DFT results

At the diffusion Monte Carlo on cohesion (with LDA's fixed nodes) level, Ca3AlN3 in P21/c shows a cohesive energy E_coh from diffusion quantum Monte Carlo of 4.544 eV atom⁻¹.
At the diffusion Monte Carlo on cohesion (with LDA's fixed nodes) level, AlSiTe in R-3m, no. 166 shows a cohesive energy E_coh from diffusion quantum Monte Carlo of 3.897 eV atom⁻¹.
According to diffusion Monte Carlo on cohesion (with LDA's fixed nodes), B4O11Sc2Sr2 in P-1, no. 2 has a cohesive energy E_coh from diffusion quantum Monte Carlo of 6.74 eV atom⁻¹.
According to diffusion Monte Carlo on cohesion (with LDA's fixed nodes), rocksalt strontia has a cohesive energy E_coh from diffusion quantum Monte Carlo of 5.16 eV atom⁻¹. As measured, it has a cohesive energy of 5.18 eV per atom (with the zero-point motion left in, extrapolated to 0 K, from enthalpies of formation and atomisation).
According to diffusion Monte Carlo on cohesion (with LDA's fixed nodes), ClCs3O in Pnma, no. 62 has a cohesive energy E_coh from diffusion quantum Monte Carlo of 2.90 eV atom⁻¹.
At the diffusion Monte Carlo on cohesion (with LDA's fixed nodes) level, Ba3I2S4 in C2/c, no. 15 shows a cohesive energy E_coh from diffusion quantum Monte Carlo of 4.11 eV atom⁻¹.
At the diffusion Monte Carlo on cohesion (with LDA's fixed nodes) level, silicon monoselenide (SiSe) in Cmc2_1, no. 36 shows a cohesive energy E_coh from diffusion quantum Monte Carlo of 3.968 eV atom⁻¹.
According to diffusion Monte Carlo on cohesion (with LDA's fixed nodes), AlN3SiSr in Cc, no. 9 has a cohesive energy E_coh from diffusion quantum Monte Carlo of 5.52 eV atom⁻¹.